DFT results

According to r2SCAN+U, O13U5 [Pmmm] has a V/N of 17.9 A^3/atom.

At the DFT-r2SCAN level, rubidium hexafluorobismuthate [P63/mmc] shows a V/N of 27.5 A^3/atom. Measurements on RbBiF6 (R-3) find a volume of 16.93 Å³/atom (diffraction).